At the r²SCAN level, TiMo3 in Fm-3m, cubic shows an energy of formation of -0.11 eV per atom.

According to optPBE-vdW, K4AgCl5 in R-3m has an energy of formation of -1.87 eV per atom.

According to RPA@PBEsol, Sc2FePd in P4/mmm, tetragonal (remark: doubtful: it includes the strain energy of another functional's geometry) has an energy of formation of -0.53 eV per atom.

According to PET-OMat-S (machine-learned potential), Ni5Cu in P4/mmm, tetragonal has an energy of formation of 0.01 eV per atom.

According to LDA, Pt3SeS5 in R3, rhombohedral (remark: doubtful: it includes the strain energy of another functional's geometry) has an energy of formation of -0.50 eV per atom.

At the r²SCAN level, Ti2InZn in P4/mmm, tetragonal shows an energy of formation of -0.23 eV per atom.

According to optB88-vdW, RuNiSi2 in Cm (remark: doubtful: it includes the strain energy of another functional's geometry) has an energy of formation of -0.37 eV per atom.

At the r²SCAN level, HfCuZn4 in P6/mmm shows an energy of formation of -0.14 eV per atom.

According to r²SCAN, Ce2TiAlO6 in R-3, rhombohedral has an energy of formation of -3.50 eV per atom.

At the RPA@r²SCAN level, Li3CoO4 in Cmmm, orthorhombic (remark: not the ground state) shows an energy of formation of -1.59 eV per atom.

At the LAK level, MgCd2SSe2 in P3m1 (remark: doubtful: it includes the strain energy of another functional's geometry) shows an energy of formation of -0.92 eV per atom.

According to HSE, Y2MoO6 in I-42m, tetragonal has an energy of formation of -2.98 eV per atom.

Measurements on SrPbO3 (Pnma) find a formation enthalpy of -949.4 kJ/mol (powder, 298.15 K, isoperibol solution calorimetry in 6M HCl). At the r²SCAN+rVV10 level, SrPbO3 in C2/m, monoclinic shows an energy of formation of -1.91 eV per atom.

According to r²SCAN+SOC, Sc4Ag4AlIn3 in Imm2, orthorhombic has an energy of formation of -0.40 eV per atom.

At the r²SCAN level, Ga2Al2N3P in Cm, monoclinic shows an energy of formation of -0.72 eV per atom.

At the r²SCAN+rVV10 level, Ge3S3Se2Te in P3m1, trigonal shows an energy of formation of -0.19 eV per atom.

At the r²SCAN level, Ca3In2Sn in Cmmm, orthorhombic shows an energy of formation of -0.62 eV per atom.

At the rVV10 level, GaAlNP in R3m, rhombohedral (remark: doubtful: it includes the strain energy of another functional's geometry) shows an energy of formation of -0.47 eV per atom.

At the r²SCAN level, Sc3Pt2Au in P4/mmm, tetragonal shows an energy of formation of -1.18 eV per atom.

At the r²SCAN level, LiAg2Al3Te6 in P31m, trigonal shows an energy of formation of -0.43 eV per atom.

At the r²SCAN level, V6AlSn in Pm-3, cubic shows an energy of formation of -0.12 eV per atom.

At the GGA-PBEsol level, NaInO2 in R3m shows an energy of formation of -1.67 eV per atom.

According to PET-OMat-S+D3(BJ) (machine-learned potential), Te4As3PI4 in P3m1, trigonal has an energy of formation of -0.23 eV per atom.

At the BEEF-vdW level, Pt2CuIn in Fm-3m shows an energy of formation of -0.30 eV per atom.